We ran HISS on a nickel-on-tantalum substitution in wolframite-type ScTaO4 (P2/c, monoclinic) (1 out of 4) and found that its calculated widest DOS gap near the Fermi level EF is 2.304 eV, its calculated energy separation between the highest filled and lowest empty states is 0.700 eV, its total spin moment per cell is 1 Bohr magnetons and its largest single-site spin moment (m_max) is 0.458 Bohr magnetons.

When a neutral oxygen vacancy (next to 2 Zn) in ordered Cd0.5Zn0.5O (Cmmm, orthorhombic) (32-atom host supercell) is calculated with DD-r2SCANH, the calculated widest DOS gap near the Fermi level EF is 2.448 eV and the calculated energy separation between the highest filled and lowest empty states is 2.448 eV.

Experimentally, FePS (P21/c) has a band gap of 0.25 eV (arsenopyrite type, ceramic, thermal gap, from resistivity above 500 K, resistivity vs temperature). When FePS (P21/c) is calculated with HSE06, the calculated widest DOS gap near the Fermi level EF is 1.550 eV and the calculated energy separation between the highest filled and lowest empty states is 1.550 eV.

Experimentally, undoped CsAuI4O12 (C2) has a band gap of 2.6 eV. We ran r²SCAN on a nitrogen-on-oxygen substitution (site 3 of 6) in CsAuI4O12 (C2, monoclinic) (with 2.78% nitrogen) and found that its calculated widest DOS gap near the Fermi level EF is 1.849 eV and its calculated energy separation between the highest filled and lowest empty states is 1.849 eV.

When ordered Cd0.625Hg0.375Se0.75Te0.25 (P1, triclinic) is calculated with HSE06, the calculated widest DOS gap near the Fermi level EF is 0.661 eV and the calculated energy separation between the highest filled and lowest empty states is 0.661 eV.

When an iridium-on-scandium substitution (site 1 of 2) in Y3ScO6 (R-3, rhombohedral) (1 out of 4) is calculated with GW (G0W0@PBEsol), the calculated widest DOS gap near the Fermi level EF is 3.855 eV and the calculated energy separation between the highest filled and lowest empty states is 3.855 eV.

When SrBiAsO5 (P-1, triclinic) is calculated with TPSSh, the calculated widest DOS gap near the Fermi level EF is 4.287 eV and the calculated energy separation between the highest filled and lowest empty states is 4.287 eV.

We ran HSE06 on As substituting for Se in Al2Se2Te (I41md) (1 in 16) and found that its calculated widest DOS gap near the Fermi level EF is 1.882 eV, its calculated energy separation between the highest filled and lowest empty states is 1.147 eV, its total spin moment per cell is 1 Bohr magnetons and its largest single-site spin moment (m_max) is 0.329 Bohr magnetons.

When orthorhombic perovskite LaInO3 is calculated with HISS, the calculated widest DOS gap near the Fermi level EF is 5.351 eV and the calculated energy separation between the highest filled and lowest empty states is 5.351 eV.

We ran HSE06 on a potassium-on-sodium substitution (site 1 of 2) in Na2SrSnCl6 (R3, rhombohedral) (1 out of 8) and found that its calculated widest DOS gap near the Fermi level EF is 4.662 eV and its calculated energy separation between the highest filled and lowest empty states is 4.662 eV.

When RbK3Ag2Sb2 (Pm) is calculated with LDA, the calculated widest DOS gap near the Fermi level EF is 1.027 eV and the calculated energy separation between the highest filled and lowest empty states is 1.027 eV.

Experimentally, undoped BaZr0.5Sn0.5O3 (alloy, Pm-3m) has a band gap of 4.2 eV (UV-vis diffuse reflectance at room temperature). We ran r2SCAN+D3(BJ) on an arsenic-on-oxygen substitution in Ba2ZrSnO6 (Fm-3m, cubic) (1 out of 24) and found that its calculated widest DOS gap near the Fermi level EF is 2.772 eV and its calculated energy separation between the highest filled and lowest empty states is 0.000 eV.

Experiment gives InAs (wurtzite, P63mc) a band gap of 0.44 eV (nanostructure, 300 K, polarized photocurrent spectroscopy). We ran HSE06+SOC on wurtzite InAs and found that its calculated widest DOS gap near the Fermi level EF is 0.441 eV and its calculated energy separation between the highest filled and lowest empty states is 0.441 eV.

When a neutral Ni interstitial in Ba2La2NiTe2O12 (R-3) (38-atom cell) is calculated with HSE06 (remark: doubtful: the moment doesn't fit the electron count, so bands are partly filled on this k-mesh), the calculated widest DOS gap near the Fermi level EF is 1.428 eV, the calculated energy separation between the highest filled and lowest empty states is 0.000 eV, the total spin moment per cell is 5 Bohr magnetons and the largest single-site spin moment (m_max) is 1.639 Bohr magnetons.

We ran DD-r2SCANH on an indium-on-gallium substitution (site 1 of 4) in Ga6P5Sb (Cm, monoclinic) (1 out of 18) and found that its calculated widest DOS gap near the Fermi level EF is 1.185 eV and its calculated energy separation between the highest filled and lowest empty states is 1.185 eV.

We ran DD-r2SCANH on Na2ScCrO4 (P2/m, monoclinic) and found that its calculated widest DOS gap near the Fermi level EF is 5.431 eV, its calculated energy separation between the highest filled and lowest empty states is 5.431 eV and its largest single-site spin moment (m_max) is 2.908 Bohr magnetons.